crystal; symmetry; functional; remark; result; experiment
Ni2SrB2; Cmcm; r2SCAN meta-GGA; -; cell volume per atom 15.0 Å³/atom; -
Sc6NpO12; R-3; GGA-PBEsol; -; density 5.25 g/cc; -
FeMgF6; C2; r²SCAN+U; -; cell volume per atom 11.3 Å³/atom; -
LiAuS; Cmcm; HSE06+D3; -; cell volume per atom 18.2 Å³/atom; LiAuS (Fddd): volume 18.69 Å³/atom (153 K, diffraction)
Cu4Ni7Mn5Ge4; C2; r2SCAN meta-GGA; -; "maximum local magnetic moment 3.71 μB; saturation magnetisation μ_0M_s 1.03 T; absolute value of the spin polarization at E_F 22 %; energy advantage of parallel spin alignment over the best alternative arrangement 44 meV per magnetic atom"; -
SrGeTeO6; P312; GGA-PBE; -; ΔE_f -1.78 eV per atom; -
LiMn2O6P; P-1; r²SCAN+U; the magnetic order is undecided; net magnetic moment μ 0.00 μ_B/atom; -
AlZnCsSe3; Pm; r2SCAN meta-GGA; -; ΔE_f -1.12 eV per atom; -
CdNiF5; C2/c; HSE06 hybrid DFT; -; "band gap narrowing due to parallel spin alignment (HSE06) 1.04 eV; FM-state bandgap (HSE06) 2.02 eV"; -
Al2Sm2SrO7; I4/mmm; GGA-PBE; -; cell volume per atom 11.7 Å³/atom; -
SnRbSb; P6_3mc; HSE06 hybrid DFT; -; calculated minimum direct band gap 0.69 eV; -
CaSiF6; R-3; GW (G0W0@r²SCAN); -; calculated band gap 13.11 eV; -